DFT results

| Crystal | Symmetry | System | Functional | Remark | Result | lab value |
|---|---|---|---|---|---|---|
| Ba3BPO3 | P63/mmc | - | r2SCAN+rVV10 | - | elastic stiffness c33 60.77 GPa; elastic stiffness c44 24.93 GPa; Poisson's ratio (Voigt–Reuss–Hill average) 0.247; polycrystalline longitudinal elastic wave velocity vl 4.417 km/s; polycrystalline shear wave velocity 2.558 km/s; Debye temperature ΘD from the average sound velocity 301.5 K | - |
| BiIn2SbTe6 | - | sheet | DFT-PBEsol | doubtful | EA 5.16 eV | - |
| ordered Ta0.4Nb0.6N | Immm | - | MACE-MPA-0 (machine-learned potential) | - | ΔHf -0.94 eV atom⁻¹ | - |
| In5GaSb6 | Pm | - | DFT-PBEsol | - | unit-cell edge length a 7.882 angstrom; lattice constant b 4.584 angstrom; cell parameter along the c axis 11.18 angstrom; mass per unit volume 5.651 g cm⁻³; avg. NN distance rNN 2.766 angstrom; angle between the a and c axes of the conventional cell 90.12 deg | - |
| CaH12O6I2 | P321 | on the lattice of CaH12O6Br2 | AM05 | - | computed electronic band gap 3.93 eV | - |
| yttrium mononitride (YN) | P4/nmm | - | DFT-PBEsol | - | computed Eg^dir 1.378 eV | YN (Fm-3m): smallest direct gap 1.45 eV (powder, optical absorption edge) |
| GeBi2Sb2Te7 | P3m1 | +2% biaxial strain in the (0001) plane | rev-vdW-DF2 | - | computed Eg^dir 0.167 eV | - |
| sphalerite zinc(II) selenide | - | -4.5% biaxial strain in the (001) plane | Stillinger-Weber (force field) | - | atomic volume 21.8 Å³ per atom | unstrained ZnSe (F-43m): volume 22.55 Å³/atom (diffraction) |
| Ba2LaMn3O7 | Pmmm | - | PBE+U | - | ΔHf -2.67 eV atom⁻¹ | - |
| cadmium silicon arsenide (CdSiAs2) | Aem2 | - | DFT-PBEsol | - | ΔHf -0.05 eV atom⁻¹ | CdSiAs2 (I-42d): formation enthalpy -74.5 kJ/mol |
| Sc2O3 | R-3c | -1% uniaxial strain along [1-100] | rigid-ion Morse (force field) | without LO-TO splitting | highest optical phonon frequency at Γ 760 cm⁻¹ | unstrained Sc2O3 (Ia-3): highest zone-centre phonon 669 cm⁻¹ (powder, Raman) |
| Hf8C5 | R-3m | - | DFT-PBEsol | - | ΔHf -0.81 eV atom⁻¹ | - |